Calculated properties

[HSEsol] BaCaTi2O6 (Fm-3m, no. 225), +3% (110) biaxial strain: calculated band gap = 3.01 eV
[PBE+D3(BJ)] In5Ga3Te3Se5 (Cm, no. 8), uniaxial strain ∥ [010]: -1%: calculated smallest direct gap = 0.222 eV
[TPSS] B1 HfC: density of states within about 0.2 eV of the Fermi level = 0.139 states/eV per atom
[PBE] SnGeSi2O8 (P1, no. 1), +0.5% (001) biaxial strain: electron effective mass = 0.66 electron masses
[Stillinger-Weber (force field)] ordered Cd0.5Zn0.5Se (R3m, no. 160), +1% (0001) biaxial strain: volume = 25.4 Å³ per atom
[GW (G₀W₀@PBE)] zinc-blende AlP (F-43m): calculated band gap = 2.34 eV; vs expt.: band gap = 2.45 eV (300 K, indirect absorption edge)
[PBE] Y2Zr3Al3 (Amm2, no. 38), +1% (010) biaxial strain: lattice constant a = 5.057 Å, lattice constant b = 6.427 Å, lattice constant c = 11.18 Å, density = 4.866 g/cm³, mean distance to the nearest neighbour = 2.982 Å, shortest distance from Al to its first shell of neighbours = 2.890 Å
[r2SCAN] Mn2Os2O9 (Fdd2): calculated gap between filled and empty bands at the mesh's k-points, which can be wider than the band gap (0 if under 0.1 eV) = 0.18 eV
[PBE0] ZnTe (F-43m), -1.5% uniaxial strain along [110]: calculated band gap = 2.57 eV; vs expt.: unstrained ZnTe (F-43m): band gap = 2.26 eV (298 K)
[PBEsol] lanarkite-type Pb2MoO5, uniaxial strain ∥ [100]: +1%: volume = 17.2 Å³ per atom; vs expt.: unstrained Pb2MoO5 (C2/m): volume = 17.19 Å³/atom (293 K, diffraction)
[PET-OMat-S (machine-learned potential)] Mn2PtNi9 (P4/mmm, no. 123): elastic constant C44 = 121.0 GPa, Poisson's ratio (Hill average) = 0.295, longitudinal speed of sound in a polycrystal = 5.478 km/s, transverse speed of sound in a polycrystal = 2.955 km/s, elastic Debye temperature = 434.2 K
[LDA] ReSSe (P-6m2, no. 187): density of states within about 0.2 eV of the Fermi level = 0.775 states/eV per atom
[PET-OMat-S (machine-learned potential)] CdZnSeTe (R3m), -3.6% biaxial strain in the (10-10) plane: volume = 28.5 Å³ per atom
[r2SCAN] Mg2HgIn2Si (Pm, no. 6): density of states within about 0.4 eV of the Fermi level = 0.327 states/eV per atom
[PBE] HfNiSn half-Heusler, uniaxial strain ∥ [111]: -3% (remark: without LO-TO splitting): highest zone-center phonon = 241 cm⁻¹
[PET-OMat-S (machine-learned potential)] Mn2Ir4HgGe (R-3m, no. 166), -1.5% (0001) biaxial strain: volume = 14.8 Å³ per atom